Computed values

According to optB88-vdW, CO$_2$ (carbon dioxide) [Cmce] has a VRH shear modulus G of 6.32 GPa, a polycrystalline Young's modulus (Hill) of 16.17 GPa and a ν$_{VRH}$ of 0.279. As measured, CO2 (Pa-3) has a Poisson's ratio of 0.26 (80 K). As measured, CO2 (solid, Pa-3) has a Young's modulus of 13.12 GPa (80 K).
According to WC, LaPtPdAl2 [P4/nmm] has a calculated energy gap of 0.00 eV.
According to r²SCAN, BaPbTi$_2$O$_6$ [Amm2] has an a-axis length of 7.881 angstrom, a b-axis length of 5.662 angstrom, a unit-cell parameter c of 5.725 angstrom, a ρ of 6.972 g/cm^3, a nearest-neighbor distance averaged over all atoms of 2.034 angstrom and a d$_{min}$(O–first shell) of 1.858 angstrom.
According to HISS, YRuPO [P4/nmm] ((001) plane strained biaxially by +0.5%) has a mean density of states in a window of roughly ±0.2 eV centred on E$_F$ of 0.217 states/eV per atom.